Simulation summary

formula	space group	system	functional	computed electronic band gap [eV]	observed
Ga1 N4 Sb3	P$\bar{4}$3m	-	PW91	0.0	-
ordered Mg$_{0.25}$Zn$_{0.75}$O	P3m1	uniaxially strained by -2% along [0001]	PBEsol	1.1	Mg0.25Zn0.75O (alloy, P63mc): band gap 3.83 eV (film, optical absorption)
Cd2STe	R3m	on the lattice of Hg2STe	LAK	0.6	-
2H-WSe$_2$	-	-	GW (G₀W₀@PBE)	1.3	band gap 1.16 eV (single crystal, indirect, photocurrent spectroscopy)